DFT results

| Formula | Space group | System | Functional | Remark | Calculated smallest direct gap [eV] | measured |
|---|---|---|---|---|---|---|
| gamma-InSe | R3m | -3% uniaxial strain along [0001], other dimensions held | HSE06@PBE | doubtful: a single step from semilocal orbitals may not be sound here | 0.655 | unstrained InSe (rhombohedral, R3m): smallest direct gap = 1.35 eV |
| LiCuS2 | Pnnm, No. 58 | biaxially strained by -4.5% in the (010) plane | DFT (r2SCAN) | - | 1.028 | - |
| Hf2ZrSe6 | P-3m1, No. 164 | - | hybrid DFT (HSE06) | - | 1.742 | - |
| SnGeP2 | R3m, No. 160 | - | HSE06@PBE | - | 1.521 | - |
| 2H-ScCuO2 | P6_3/mmc, No. 194 | - | HSE06+D3(BJ)-ATM | - | 3.849 | ScCuO2 (3-layer polytype, R-3m): optical gap = 3.88 eV (powder, UV-vis absorption spectra) |
| Cu2S (copper(I) sulfide) | Pn-3m, No. 224 | biaxially strained by -1.5% in the (001) plane | B3PW91 | - | 2.638 | Cu2S (γ): smallest direct gap = 1.83 eV (film, 300 K, transmission and reflection) |
| CdZnCl4 | C2/m, No. 12 | biaxially strained by +2.4% in the (100) plane | DFT (LDA) | - | 3.216 | - |
| AgCu3O2 | Cmce, No. 64 | +2% strain along the [100] axis, no transverse cell relaxation | PBEsol0 | - | 2.591 | - |
| CaHBr (calcium hydride bromide) | - | two-dimensional crystal | r²SCAN+D3(BJ)-ATM+SOC | - | 4.710 | - |
| HfCl4 (hafnium tetrachloride) | P2/c, No. 13 | +1% strain along the [001] axis, no transverse cell relaxation | HSE06@PBE | - | 5.423 | - |
| LiInSeTe | P3m1 | - | DFT (PBEsol) | - | 0.584 | - |
| HfZrP2ICl | - | two-dimensional crystal | DFT (PBEsol) | - | 1.144 | - |